Q: What does SevenNet-0 (machine-learned potential) give for Mn7Co [R-3m]?
A: The elastic constant C11 is 243.7 GPa, the elastic constant C12 is 154.0 GPa, the elastic constant C13 is 127.2 GPa, the elastic constant C33 is 314.4 GPa and the elastic constant C44 is 16.83 GPa.

Q: What does r²SCAN give for LaLuO3 [R-3c, No. 167]?
A: The hole mass (harmonic mean over directions) is 0.974 m_e.

Task: estimate the r²SCAN result for Ni3Ag3Ga2 [Pmmm, No. 47].
Answer: density of states within about 0.2 eV of the Fermi level 0.403 states/eV per atom, shear modulus (Hill average) 49.28 GPa, Young's modulus (Hill average) 132.7 GPa, Poisson's ratio (Hill average) 0.346, longitudinal speed of sound in a polycrystal 4.666 km/s and transverse speed of sound in a polycrystal 2.264 km/s

Task: estimate the r²SCAN result for Sc2Ag [I4/mmm, No. 139] (at the lattice parameters of Ti2Ag).
Answer: density of states within about 0.2 eV of the Fermi level 1.579 states/eV per atom and mean Fermi velocity 2.633 10⁵ m/s

Q: What does GGA-PBEsol give for Sn2Te5 [C2/m]?
A: The formation energy is -0.09 eV per atom.

Task: estimate the SCAN result for InAu2Sb [P4/mmm, No. 123] (+1% uniaxial strain parallel to [100]).
Answer: calculated band gap 0.00 eV

Task: estimate the rigid-ion Morse (force field) result for rutile GeO2.
Answer: volume 9.4 Å³ per atom
Measurements on GeO2 (P42/mnm) find a volume of 9.23 Å³/atom (diffraction).

Q: What does GGA-PBEsol give for Mg5S2SeTe2 [Cm, No. 8]?
A: The hole mass (harmonic mean over directions) is 0.591 m_e.

Task: estimate the rev-vdW-DF2 result for MoWS2Te2 [P-6m2, No. 187].
Answer: volume 21.4 Å³ per atom

Q: What does r²SCAN give for Sr2MnReO6 [Fm-3m] (at 8 GPa) (remark: doubtful)?
A: The net magnetic moment is 0.14 μB per atom.
Experimentally, Sr2MnReO6 (double perovskite, P21/c) at ambient pressure has a saturation moment per atom of 0.28 μB (4.2 K, at 5 T).

Q: What does HSE give for Ag2CuAl2 [I4/mmm, No. 139]?
A: The formation energy is -0.02 eV per atom.

Q: What does r²SCAN give for Ba4PBiS [I4mm]?
A: The hole mass (harmonic mean over directions) is 0.712 m_e.

Q: What does GGA-PBEsol give for In2Sc3N5 [R3m, No. 160]?
A: The hole mass (harmonic mean over directions) is 0.466 m_e.

Task: estimate the r²SCAN+rVV10 result for MgZnMo2N4 [P-3m1, No. 164].
Answer: hole mass (harmonic mean over directions) 0.652 m_e

Task: estimate the GFN1-xTB (tight binding) result for ZrTi5C4 [P3m1, No. 156] (remark: without LO-TO splitting).
Answer: highest zone-center phonon frequency 587 cm⁻¹

Q: What does r²SCAN+rVV10 give for Al2Br3I3 [P-6, No. 174] (external pressure of 3 GPa)?
A: The calculated band gap is 2.77 eV.

Q: What does PET-MAD-S 1.6 (machine-learned potential) give for Ca4Mg4Si3Ge [I4mm, No. 107]?
A: The volume is 23.4 Å³ per atom.

Task: estimate the GAM result for CrFeH [Pmma, No. 51] ((100) biaxial strain, ε = -0.75%).
Answer: volume 7.7 Å³ per atom

Q: What does HSE give for Sc2AsTe [R-3m, No. 166] (+1% uniaxial strain parallel to [11-20])?
A: The volume is 22.8 Å³ per atom.

Q: What does LAK give for Ba3Lu2O6 [I4/mmm] (remark: doubtful: the cell isn't fully relaxed)?
A: The volume is 18.6 Å³ per atom.

Q: What does LDA give for Zr2MnS4 [Fd-3m, No. 227] (FM)?
A: The calculated band gap is 0.00 eV.

Q: What does LDA give for NbIrCu4 [F-43m, No. 216]?
A: The density of states within about 0.2 eV of the Fermi level is 0.222 states/eV per atom, the shear modulus (Hill average) is 111.6 GPa, the Young's modulus (Hill average) is 292.6 GPa, the elastic constant C11 is 422.9 GPa, the elastic constant C12 is 175.8 GPa and the elastic constant C44 is 104.3 GPa.

Q: What does GGA-PBEsol give for C6H14N4O4Se2 [P-1, No. 2]?
A: The calculated band gap is 2.04 eV.

Q: What does LMBJ give for HfZr3O8 [R-3m, No. 166]?
A: The mean electron effective mass is 1.30 electron masses.